Computed values

Within evGW0, cubic Na2O [Fm-3m] is found to have a computed band gap of 4.43 eV.
monoclinic LaP3O9 [C2/c] was studied in HSE06 hybrid DFT, where its computed band gap equals 7.64 eV.
Within HSE06 hybrid DFT, NaAl(AsO4)F [C2/c] is found to have a computed band gap of 6.01 eV.
Within r2SCAN meta-GGA, scheelite-type PbWO4 [I41/a] is found to have a computed band gap of 3.67 eV. In the lab, it shows a band gap of 4.7 eV (thermoluminescence and photocurrent).